First-principles data

Within PBE+D3(BJ), SnGe3 (R3m) (+2% biaxial strain in the (11-20) plane) is found to have a cell volume per atom of 27.1 A^3/atom.
Within rev-vdW-DF2, zirconium tin chloride (ZrSnCl6) (P-31m, no. 162) is found to have a cell volume per atom of 30.3 A^3/atom.
MnP-type NiGe (-0.8% biaxial strain in the (001) plane) was studied in PET-OMAD-S (machine-learned potential), where its cell volume per atom equals 13.0 A^3/atom. In experiments on unstrained NiGe (Pnma), the volume is 13.40 Å³/atom (diffraction).
indium sodium oxide (In3Na5O4) (C2/m, no. 12) was studied in PBE, where its cell volume per atom equals 18.7 A^3/atom.
Within r2SCAN, the Mg-In compound MgIn3 (Pm-3m, no. 221) is found to have a cell volume per atom of 24.2 A^3/atom.
Within SevenNet-0+D3(BJ) (machine-learned potential), ordered MoSe1.25Te0.75 (Pm, no. 6) (-1% biaxial strain in the (001) plane) is found to have a cell volume per atom of 21.7 A^3/atom.
Within PBE, hexagonal BaTiS3 (P6_3/mmc, no. 194) (-0.5% uniaxial strain along [1-100]) is found to have a cell volume per atom of 23.4 A^3/atom. Measurements on unstrained BaTiS3 (P63/mmc) find a volume of 22.92 Å³/atom (diffraction).
Within r²SCAN+D3(BJ), Sb (Im-3m) is found to have a cell volume per atom of 26.2 A^3/atom. In experiments on Sb (R-3m), the volume is 30.20 Å³/atom (diffraction).
GeAs2S2Te2 (Cm, no. 8) (at 2 GPa) was studied in PBEsol, where its cell volume per atom equals 23.9 A^3/atom.
Within PET-MAD-S 1.6+D3(BJ) (machine-learned potential), rhombohedral BaTiO3 (R3m) (+3% biaxial strain in the (0001) plane) is found to have a cell volume per atom of 13.5 A^3/atom. In experiments on unstrained BaTiO3 (R3m), the volume is 12.84 Å³/atom (diffraction).
lead bismuth titanium oxide (PbBi2TiO6) (R3, no. 146) was studied in LDA, where its cell volume per atom equals 14.3 A^3/atom.
Within PET-OMAD-S (machine-learned potential), bismuth niobium oxide (BiNbO4) (P-4m2, no. 115) is found to have a cell volume per atom of 12.2 A^3/atom. Measurements on BiNbO4 (P-1) find a volume of 13.55 Å³/atom (diffraction).
Within PBEsol, silver gold selenide (AgAuSe) (P6_3/mmc, no. 194) is found to have a cell volume per atom of 19.0 A^3/atom.
the Ag-Ti-Al compound AgTiAl2 (P-6m2, no. 187) was studied in AM05, where its cell volume per atom equals 16.0 A^3/atom.
ordered Hf0.25Zr0.75O2 (Pmmm, no. 47) was studied in SevenNet-l3i5 (machine-learned potential), where its cell volume per atom equals 11.3 A^3/atom.
TiSi2O6 (C222, no. 21) (+1% biaxial strain in the (001) plane) was studied in rigid-ion Morse (force field), where its cell volume per atom equals 15.6 A^3/atom.
scandium gallium aluminum nitride (ScGa3Al2N6) (P3m1, no. 156) (at 4 GPa) was studied in PBE, where its cell volume per atom equals 11.6 A^3/atom.
Within r2SCAN, WC-type VN is found to have a cell volume per atom of 8.5 A^3/atom. Experiment gives VN (Fm-3m) a volume of 8.79 Å³/atom (diffraction).
Within PBE, lutetium bismuth aluminum oxide (LuBiAl2O6) (P4/mmm, no. 123) (at 2.5 GPa) is found to have a cell volume per atom of 10.3 A^3/atom.
B1 CdSe was studied in RPBE, where its cell volume per atom equals 24.9 A^3/atom. Experimentally, CdSe (P63mc) has a volume of 28.05 Å³/atom (diffraction).
2H delafossite CuInO2 was studied in PBE+D3, where its cell volume per atom equals 14.2 A^3/atom. As measured, CuInO2 (R-3m) has a volume of 13.60 Å³/atom (diffraction).
Within PBEsol, barium lead titanium oxide (BaPbTi2O6) (P4mm, no. 99) is found to have a cell volume per atom of 12.7 A^3/atom.
EuCO3 (R3m, no. 160) (at 6 GPa) was studied in PBE, where its cell volume per atom equals 11.9 A^3/atom.
MgZnHgTe3 (Imm2) (-2% biaxial strain in the (001) plane) was studied in PBEsol, where its cell volume per atom equals 31.3 A^3/atom.
rutile GeO2 (P4_2/mnm, no. 136) (+0.8% uniaxial strain along [100]) was studied in PBEsol, where its cell volume per atom equals 9.5 A^3/atom. In the lab, unstrained GeO2 (P42/mnm) shows a volume of 9.23 Å³/atom (diffraction).
layered α-LiAlO2 (+1% biaxial strain in the (11-20) plane) was studied in LDA, where its cell volume per atom equals 7.9 A^3/atom. As measured, unstrained LiAlO2 (P41212) has a volume of 10.52 Å³/atom (diffraction).
Nb6CoCu (Pm-3) was studied in LDA, where its cell volume per atom equals 15.6 A^3/atom.
sinoite (Si2N2O) was studied in PET-OMat-S+D3(BJ) (machine-learned potential), where its cell volume per atom equals 11.9 A^3/atom. As measured, it has a volume of 11.82 Å³/atom (diffraction).
the Ag-Cu-Co compound AgCu2Co (P-6m2, no. 187) was studied in EAM (force field), where its cell volume per atom equals 13.3 A^3/atom.
Within PBEsol, Sr2TiRuO6 (I4/m) is found to have a cell volume per atom of 11.8 A^3/atom.
ordered PtSi0.25Ge0.75 (Pm, no. 6) was studied in PET-OMat-S (machine-learned potential), where its cell volume per atom equals 18.4 A^3/atom.
Within PBE, ordered Sr0.5Ca0.5TaO3 (I-42m, no. 121) is found to have a cell volume per atom of 13.1 A^3/atom.